DFT results

Within PET-MAD-S 1.6 (machine-learned potential), Zn₅Ga [P6̄m2, #187] (-4.5% uniaxial strain along [1-100]) is found to have a volume of 15.1 Å³ per atom.
Within r2SCAN+D3(BJ)-ATM, B2 MgLa [Pm-3m] (-2% biaxial strain in the (001) plane) is found to have a volume of 30.3 Å³ per atom. Experimentally, unstrained MgLa (Pm-3m) has a volume of 31.17 Å³/atom (diffraction).
Within RPBE, PbAs₂O₆ [P3̄1m, #162] is found to have a volume of 14.0 Å³ per atom.
Within PET-OMat-S (machine-learned potential), CoNiB [Ima2] (-0.8% biaxial strain in the (001) plane) is found to have a volume of 8.6 Å³ per atom.
Within PET-MAD-S 1.6 (machine-learned potential), Sn₄GeS₃Te₂ [Cm, #8] (+3% uniaxial strain along [010]) is found to have a volume of 27.8 Å³ per atom.
ordered Sn₀.₁Si₀.₉ [Imm2, #44] was studied in GFN1-xTB (tight binding), where its volume equals 22.7 Å³ per atom.
Within PBE, RbLiPb₂Cl₆ [P4/mmm, #123] is found to have a volume of 36.4 Å³ per atom.
Within PBE+D3(BJ), KCuO [I4/mmm, #139] is found to have a volume of 19.5 Å³ per atom. When KCuO (I4/mmm) is measured, the volume is 19.82 Å³/atom (diffraction).